Q: What does DFT-PBE give for InScAl2N4 [P-42m]?
A: The shear modulus (Hill average) is 69.84 GPa, the Young's modulus (Hill average) is 182.6 GPa, the elastic constant C11 is 207.3 GPa, the elastic constant C12 is 129.7 GPa and the elastic constant C13 is 130.1 GPa.

Q: What does SevenNet-l3i5 (machine-learned potential) give for LuYO3 [P3m1]?
A: The shear modulus (Hill average) is 35.35 GPa, the Young's modulus (Hill average) is 98.06 GPa, the elastic constant C11 is 251.3 GPa, the elastic constant C12 is 148.5 GPa, the elastic constant C13 is 96.30 GPa and the elastic constant C33 is 169.3 GPa.

Q: What does SevenNet-l3i5 (machine-learned potential) give for Ga5PAs3Sb [R3m]?
A: The shear modulus (Hill average) is 28.93 GPa, the Young's modulus (Hill average) is 74.81 GPa, the elastic constant C11 is 103.8 GPa, the elastic constant C12 is 42.61 GPa, the elastic constant C13 is 36.17 GPa and the elastic constant C33 is 104.5 GPa.

Q: What does PET-MAD-S 1.6 (machine-learned potential) give for ordered In0.5Ga0.5Sb [Ima2]?
A: The shear modulus (Hill average) is 23.81 GPa, the Young's modulus (Hill average) is 60.53 GPa, the highest zone-centre vibration of the computed cell is 203.2 cm⁻¹, the energy relative to the P-4m2 order is 2.295 meV/atom, the Poisson's ratio (Hill average) is 0.271 and the Vickers hardness (empirical estimate) is 3.596 GPa.

Q: What does MACE-MPA-0+D3(BJ) (machine-learned potential) give for BiSb3Si4O14 [R-3m]?
A: The shear modulus (Hill average) is 84.50 GPa, the Young's modulus (Hill average) is 226.1 GPa, the elastic constant C11 is 349.9 GPa, the elastic constant C12 is 183.9 GPa, the elastic constant C13 is 169.0 GPa and the elastic constant C33 is 348.7 GPa.

Task: estimate the PET-OMat-S (machine-learned potential) result for Pb2CdSeTe2 [P-3m1].
Answer: shear modulus (Hill average) 13.76 GPa, Young's modulus (Hill average) 37.35 GPa, elastic constant C11 60.83 GPa, elastic constant C12 35.52 GPa, elastic constant C13 34.45 GPa and elastic constant C33 60.29 GPa

Q: What does CHGNet 0.3.0 (machine-learned potential) give for HfNbTi2O8 [Cmmm]?
A: The shear modulus (Hill average) is 64.77 GPa, the Young's modulus (Hill average) is 173.6 GPa, the Poisson's ratio (Hill average) is 0.340, the longitudinal speed of sound in a polycrystal is 6.733 km/s, the transverse speed of sound in a polycrystal is 3.315 km/s and the elastic Debye temperature is 489.2 K.

Task: estimate the EAM (force field) result for Co2AgCu [P-6m2].
Answer: shear modulus (Hill average) 44.39 GPa, Young's modulus (Hill average) 120.5 GPa, elastic constant C11 201.4 GPa, elastic constant C12 124.1 GPa, elastic constant C13 96.32 GPa and elastic constant C33 230.1 GPa

Task: estimate the PET-OMAD-S (machine-learned potential) result for Cu6GaSn [Pmm2].
Answer: shear modulus (Hill average) 45.85 GPa, Young's modulus (Hill average) 122.4 GPa, Poisson's ratio (Hill average) 0.335, longitudinal speed of sound in a polycrystal 4.492 km/s, transverse speed of sound in a polycrystal 2.237 km/s and elastic Debye temperature 318.6 K

Task: estimate the PET-OMat-S (machine-learned potential) result for Hg8S4Te3Se [P3m1].
Answer: shear modulus (Hill average) 12.62 GPa, Young's modulus (Hill average) 34.27 GPa, elastic constant C11 57.16 GPa, elastic constant C12 33.23 GPa, elastic constant C13 28.13 GPa and elastic constant C33 69.14 GPa

Q: What does DFT-PBEsol give for KSn2AsBr2 [P-6m2] (remark: doubtful)?
A: The shear modulus (Hill average) is 13.35 GPa, the Young's modulus (Hill average) is 35.20 GPa, the elastic constant C11 is 42.52 GPa, the elastic constant C12 is 25.28 GPa, the elastic constant C13 is 24.02 GPa and the elastic constant C33 is 62.67 GPa.

Q: What does PET-OMat-S (machine-learned potential) give for Pb2SnSSe2 [Immm]?
A: The shear modulus (Hill average) is 23.40 GPa, the Young's modulus (Hill average) is 60.40 GPa, the Poisson's ratio (Hill average) is 0.290, the longitudinal speed of sound in a polycrystal is 3.353 km/s, the transverse speed of sound in a polycrystal is 1.822 km/s and the elastic Debye temperature is 198.4 K.

Task: estimate the DFT-r2SCAN result for tausonite (SrTiO3) (on the lattice of CaTiO3).
Answer: shear modulus (Hill average) 137.2 GPa, Young's modulus (Hill average) 342.6 GPa, elastic constant C11 423.7 GPa, elastic constant C12 128.6 GPa and elastic constant C44 130.7 GPa
Experimentally, unstrained SrTiO3 (Pm-3m) has a shear modulus of 112.8 GPa (pulse-echo ultrasonics at ambient conditions), a Young's modulus of 267 GPa and a C11 of 318.1 GPa (single crystal, 293 K, ultrasonic). Experimentally, unstrained SrTiO3 (cubic, Pm-3m) has a C12 of 102.5 GPa (single crystal) and a C44 of 123.6 GPa (single crystal).

Task: estimate the MACE-MPA-0 (machine-learned potential) result for HfZr2S6 [P-3m1].
Answer: shear modulus (Hill average) 58.39 GPa, Young's modulus (Hill average) 142.3 GPa, elastic constant C11 271.7 GPa, elastic constant C12 50.10 GPa, elastic constant C13 8.07 GPa and elastic constant C33 138.3 GPa

Task: estimate the PET-OMat-S (machine-learned potential) result for FeCoB2 [Amm2].
Answer: shear modulus (Hill average) 144.6 GPa and Young's modulus (Hill average) 370.3 GPa

Q: What does SevenNet-l3i5 (machine-learned potential) give for YScAl2O6 [P-3m1]?
A: The shear modulus (Hill average) is 85.11 GPa, the Young's modulus (Hill average) is 220.4 GPa, the elastic constant C11 is 261.8 GPa, the elastic constant C12 is 125.5 GPa, the elastic constant C13 is 142.6 GPa and the elastic constant C33 is 270.0 GPa.

Q: What does PBE+D3(BJ) give for cubic InN?
A: The shear modulus (Hill average) is 51.30 GPa, the Young's modulus (Hill average) is 135.8 GPa, the energy relative to the wurtzite structure is 9.48 meV/atom, the Poisson's ratio (Hill average) is 0.323, the Vickers hardness (empirical estimate) is 7.746 GPa and the longitudinal speed of sound in a polycrystal is 5.381 km/s.
In the lab, InN (wurtzite, P63mc) shows a Knoop hardness of 1140 kgf/mm².

Task: estimate the MACE-MPA-0 (machine-learned potential) result for Ba2GaSbO6 [P4/mmm].
Answer: shear modulus (Hill average) 77.12 GPa, Young's modulus (Hill average) 191.0 GPa, elastic constant C11 244.2 GPa, elastic constant C12 85.65 GPa, elastic constant C13 81.01 GPa and elastic constant C33 147.0 GPa

Q: What does PET-OMat-S (machine-learned potential) give for Hf3W3Al2C4 [P-3m1]?
A: The shear modulus (Hill average) is 118.5 GPa, the Young's modulus (Hill average) is 296.2 GPa, the elastic constant C11 is 337.1 GPa, the elastic constant C12 is 109.2 GPa, the elastic constant C13 is 139.7 GPa and the elastic constant C33 is 325.1 GPa.

Task: estimate the SevenNet-0 (machine-learned potential) result for PbSrHf2O6 [P4/mmm].
Answer: shear modulus (Hill average) 87.36 GPa, Young's modulus (Hill average) 223.2 GPa, elastic constant C11 323.8 GPa, elastic constant C12 89.48 GPa, elastic constant C13 88.97 GPa and elastic constant C33 322.8 GPa

Q: What does SevenNet-l3i5 (machine-learned potential) give for MgZnIn4O8 [F-43m]?
A: The shear modulus (Hill average) is 55.88 GPa, the Young's modulus (Hill average) is 147.6 GPa, the elastic constant C11 is 194.3 GPa, the elastic constant C12 is 108.3 GPa, the elastic constant C44 is 66.56 GPa and the Poisson's ratio (Hill average) is 0.320.

Task: estimate the PET-OMat-S (machine-learned potential) result for Hf2VN3 [P21/m].
Answer: shear modulus (Hill average) 133.2 GPa, Young's modulus (Hill average) 338.9 GPa, highest zone-centre vibration of the computed cell 594.3 cm⁻¹, energy relative to the P2/m order 3.182 meV/atom, Poisson's ratio (Hill average) 0.272 and longitudinal speed of sound in a polycrystal 6.093 km/s

Q: What does SCAN give for wurtzite GaP [P63mc]?
A: The shear modulus (Hill average) is 55.30 GPa, the Young's modulus (Hill average) is 138.2 GPa, the elastic constant C11 is 172.1 GPa, the elastic constant C12 is 59.82 GPa and the elastic constant C13 is 40.13 GPa.
Experimentally, GaP (F-43m) has a shear modulus of 56 GPa (polycrystal, 298 K) and a Young's modulus of 140 GPa.

Q: What does PET-OMat-S (machine-learned potential) give for CsCl-type AgZn?
A: The shear modulus (Hill average) is 20.40 GPa, the Young's modulus (Hill average) is 56.69 GPa, the elastic constant C11 is 89.82 GPa, the elastic constant C12 is 83.38 GPa, the elastic constant C44 is 53.53 GPa and the Poisson's ratio (Hill average) is 0.390.
Experiment gives AgZn (Pm-3m) a C11 of 101.9 GPa (ultrasonic pulse-echo data of Matsuo 1980) and a C44 of 54.8 GPa (ultrasonic pulse-echo data of Matsuo 1980).